Within r2SCAN, VPt (P4/mmm) is found to have a mass density of 14.56 g/cc, a nearest-neighbor distance averaged over all atoms of 2.686 angstrom, an a of 2.686 angstrom, a c-axis length of 3.890 angstrom and a shortest Pt–X distance (X any atom) of 2.686 angstrom. As measured, VPt (P4/mmm) has a = 2.694, c = 3.88 Å (diffraction).

ordered Sr₀.₅Ca₀.₅Cu (No. 38) was studied in r2SCAN, where its mass density equals 4.075 g/cc, its nearest-neighbor distance averaged over all atoms equals 2.757 angstrom, its a equals 4.295 angstrom, its unit-cell parameter b equals 4.323 angstrom, its c-axis length equals 11.19 angstrom and its mean radius of the first coordination shell around the copper site equals 2.933 angstrom.

ZrTe₂ (No. 11) was studied in r2SCAN, where its mass density equals 6.446 g/cc, its nearest-neighbor distance averaged over all atoms equals 2.943 angstrom, its a equals 5.839 angstrom, its unit-cell parameter b equals 4.228 angstrom, its c-axis length equals 7.596 angstrom and its conventional unit cell angle β equals 107.9 °. Experimentally, ZrTe2 (P-3m1) has a density of 6.38 g/cm³.

Within PBEsol, MgZn₂Be₃As₃H₃ (No. 146) is found to have a mass density of 4.539 g/cc, a nearest-neighbor distance averaged over all atoms of 1.825 angstrom, an a of 6.276 angstrom, a c-axis length of 13.19 angstrom, a mean interatomic distance between magnesium and its 3 nearest neighbouring atoms of 2.224 angstrom and a mean interatomic distance between zinc and its 3 nearest neighbouring atoms of 2.116 angstrom.

Within HSE06, AgMn₂GaTe₄ (No. 121) is found to have a mass density of 5.237 g/cc, a nearest-neighbor distance averaged over all atoms of 2.689 angstrom, an a of 6.385 angstrom, a c-axis length of 12.41 angstrom and an average nearest-neighbor distance at the 4-coordinate Ga site of 2.637 angstrom.

Ca₂Au₃Ga (No. 25) was studied in r2SCAN, where its mass density equals 9.225 g/cc, its nearest-neighbor distance averaged over all atoms equals 2.776 angstrom, its a equals 3.644 angstrom, its unit-cell parameter b equals 4.571 angstrom, its c-axis length equals 8.006 angstrom and its average nearest-neighbor distance at the 12-coordinate Ca site equals 3.224 angstrom.

Within r2SCAN, CsK2Cu3As2 (R-3m) is found to have a mass density of 4.407 g/cc, a nearest-neighbor distance averaged over all atoms of 2.777 angstrom, an a of 5.856 angstrom, a c-axis length of 20.99 angstrom, a mean interatomic distance between potassium and its 14 nearest neighbouring atoms of 3.534 angstrom and a mean interatomic distance between cesium and its 14 nearest neighbouring atoms of 3.827 angstrom.

Within HSE06, Cs₃AuIBr (No. 44) is found to have a mass density of 4.122 g/cc, a nearest-neighbor distance averaged over all atoms of 3.709 angstrom, a mean interatomic distance between iodine and its 6 nearest neighbouring atoms of 3.845 angstrom and a mean interatomic distance between bromine and its 6 nearest neighbouring atoms of 3.725 angstrom.

Within r2SCAN, Pd₃AgAuSn (No. 6) is found to have a mass density of 12.41 g/cc, a nearest-neighbor distance averaged over all atoms of 2.774 angstrom, a mean interatomic distance between silver and its 12 nearest neighbouring atoms of 2.872 angstrom and a mean interatomic distance between gold and its 12 nearest neighbouring atoms of 2.873 angstrom.

MgNb₂Rh₃ (No. 123) was studied in r2SCAN, where its mass density equals 9.315 g/cc, its nearest-neighbor distance averaged over all atoms equals 2.725 angstrom, its a equals 2.934 angstrom, its c-axis length equals 10.74 angstrom and its average nearest-neighbor distance at the 12-coordinate Rh site equals 2.805 angstrom.

Within r2SCAN, CaAg5 (F-43m) is found to have a mass density of 8.057 g/cc, a nearest-neighbor distance averaged over all atoms of 2.917 angstrom, an a of 7.817 angstrom and an average nearest-neighbor distance at the 16-coordinate Ca site of 3.278 angstrom.

Within r2SCAN, cubic BaF₂ (No. 225) (under biaxial strain of +1.6% in the (110) plane) is found to have a mass density of 4.834 g/cc, a nearest-neighbor distance averaged over all atoms of 2.679 angstrom, a minimum first-shell coordination distance d_min of Ba of 2.679 angstrom, a largest Ba–ligand distance in the first coordination shell of 2.711 angstrom and a relative change in the (110) interplanar spacing of -1.451 %. In the lab, unstrained BaF2 (cubic, Fm-3m) shows a density of 4.83 g/cm³ (298 K).

SrTe (No. 160) was studied in HSE06, where its mass density equals 4.713 g/cc, its nearest-neighbor distance averaged over all atoms equals 3.345 angstrom, its a equals 4.643 angstrom, its c-axis length equals 24.37 angstrom and its average nearest-neighbor distance at the 6-coordinate Te site equals 3.363 angstrom. Experiment gives SrTe (rock-salt, Fm-3m) a density of 4.83 g/cm³.

CaLaZn3In (P3m1) was studied in PBEsol, where its mass density equals 5.908 g/cc, its nearest-neighbor distance averaged over all atoms equals 2.836 angstrom, its a equals 4.597 angstrom, its c-axis length equals 7.525 angstrom and its average nearest-neighbor distance at the 14-coordinate Ca site equals 3.330 angstrom.

Within r2SCAN, SrPd₂Ga (No. 166) is found to have a mass density of 6.992 g/cc, a nearest-neighbor distance averaged over all atoms of 2.723 angstrom, an a of 4.380 angstrom, a c-axis length of 15.88 angstrom and an average nearest-neighbor distance at the 6-coordinate Ga site of 2.579 angstrom.

Within r2SCAN, Ga₃Al₂Bi₃Sb₂ (No. 5) is found to have a mass density of 6.099 g/cc, a nearest-neighbor distance averaged over all atoms of 2.693 angstrom, an a of 14.02 angstrom, a unit-cell parameter b of 6.274 angstrom, a c-axis length of 9.918 angstrom and a conventional unit cell angle β of 135.0 °.

Within PBEsol, La₂Cu₄Zn₃Hg (No. 21) is found to have a mass density of 8.445 g/cc, a nearest-neighbor distance averaged over all atoms of 2.598 angstrom, an a of 5.708 angstrom, a unit-cell parameter b of 10.96 angstrom, a c-axis length of 5.839 angstrom and a mean interatomic distance between zinc and its 4 nearest neighbouring atoms of 2.525 angstrom.

Ca₃Al₄Zn₂ (No. 189) was studied in r2SCAN, where its mass density equals 3.065 g/cc, its nearest-neighbor distance averaged over all atoms equals 2.863 angstrom, its a equals 7.283 angstrom, its c-axis length equals 4.233 angstrom and its average nearest-neighbor distance at the 9-coordinate Zn site equals 2.967 angstrom.

Within r2SCAN, CaMg₂BiAs (No. 156) is found to have a mass density of 4.659 g/cc, a nearest-neighbor distance averaged over all atoms of 2.822 angstrom, an a of 4.545 angstrom, a c-axis length of 7.425 angstrom and an average nearest-neighbor distance at the 4-coordinate Bi site of 2.871 angstrom.

HfSn3S7Se (R3m) was studied in r2SCAN, where its mass density equals 4.808 g/cc, its nearest-neighbor distance averaged over all atoms equals 2.583 angstrom, its a equals 7.461 angstrom, its c-axis length equals 18.01 angstrom and its average nearest-neighbor distance at the 6-coordinate Hf site equals 2.571 angstrom.

Within PBEsol, In2Bi3SbTe2 (P1) is found to have a mass density of 8.158 g/cc, a nearest-neighbor distance averaged over all atoms of 2.979 angstrom, an a of 4.373 angstrom, a unit-cell parameter b of 7.102 angstrom, a c-axis length of 9.266 angstrom and a mean interatomic distance between antimony and its 6 nearest neighbouring atoms of 3.156 angstrom.

MnCo7 (P4/mmm) was studied in PBEsol, where its mass density equals 9.316 g/cc, its nearest-neighbor distance averaged over all atoms equals 2.437 angstrom, its a equals 4.902 angstrom, its c-axis length equals 6.935 angstrom and its average nearest-neighbor distance at the 12-coordinate Co site equals 2.451 angstrom.

Within HSE06, Li₂TlAlSe₂S₂ (No. 5) is found to have a mass density of 4.202 g/cc, a nearest-neighbor distance averaged over all atoms of 2.374 angstrom, an a of 12.97 angstrom, a unit-cell parameter b of 5.614 angstrom, a c-axis length of 5.602 angstrom and a conventional unit cell angle β of 115.1 °.

Within r2SCAN, BeCd4Se3Te2 (Imm2) is found to have a mass density of 5.507 g/cc, a nearest-neighbor distance averaged over all atoms of 2.615 angstrom, an a of 4.275 angstrom, a unit-cell parameter b of 4.309 angstrom, a c-axis length of 31.13 angstrom and an average nearest-neighbor distance at the 4-coordinate Cd site of 2.708 angstrom.

Within r2SCAN, BaSO₃ (No. 11) is found to have a mass density of 4.410 g/cc, a nearest-neighbor distance averaged over all atoms of 1.786 angstrom, an a of 4.664 angstrom, a unit-cell parameter b of 5.500 angstrom, a c-axis length of 6.639 angstrom and a conventional unit cell angle β of 106.0 °. In experiments on it, the density is 4.44 g/cm³.

Within r2SCAN, Mo₃Rh₂Ni (No. 187) is found to have a mass density of 10.85 g/cc, a nearest-neighbor distance averaged over all atoms of 2.674 angstrom, an a of 2.731 angstrom, a c-axis length of 13.09 angstrom and an average nearest-neighbor distance at the 12-coordinate Rh site of 2.729 angstrom.

CaCu2SiS2Se2 (Fmm2) was studied in r2SCAN, where its mass density equals 4.106 g/cc, its nearest-neighbor distance averaged over all atoms equals 2.281 angstrom, its a equals 8.096 angstrom, its unit-cell parameter b equals 8.746 angstrom, its c-axis length equals 9.534 angstrom and its average nearest-neighbor distance at the 4-coordinate Ca site equals 2.837 angstrom.

Within PBEsol, CdGaSbTe (No. 160) is found to have a mass density of 5.733 g/cc, a nearest-neighbor distance averaged over all atoms of 2.694 angstrom, an a of 4.422 angstrom, a c-axis length of 22.14 angstrom and an average nearest-neighbor distance at the 4-coordinate Te site of 2.762 angstrom.

InBAl₃N₅ (No. 160) was studied in r2SCAN, where its mass density equals 4.374 g/cc, its nearest-neighbor distance averaged over all atoms equals 1.804 angstrom, its a equals 3.083 angstrom, its c-axis length equals 38.27 angstrom and its average nearest-neighbor distance at the 4-coordinate B site equals 1.767 angstrom.

Within r2SCAN, Mg₂IrPtCu₄ (No. 139) is found to have a mass density of 10.67 g/cc, a nearest-neighbor distance averaged over all atoms of 2.657 angstrom, an a of 5.314 angstrom, a c-axis length of 7.603 angstrom and an average nearest-neighbor distance at the 12-coordinate Ir site of 2.667 angstrom.

Within r2SCAN, Zr3PtGa5 (P-62m) is found to have a mass density of 8.682 g/cc, a nearest-neighbor distance averaged over all atoms of 2.645 angstrom, an a of 6.657 angstrom, a c-axis length of 4.074 angstrom and an average nearest-neighbor distance at the 9-coordinate Pt site of 2.684 angstrom.

CsRbSe (No. 129) was studied in HSE06, where its mass density equals 3.792 g/cc, its nearest-neighbor distance averaged over all atoms equals 3.451 angstrom, its a equals 5.425 angstrom, its c-axis length equals 8.849 angstrom and its average nearest-neighbor distance at the 4-coordinate Rb site equals 3.418 angstrom.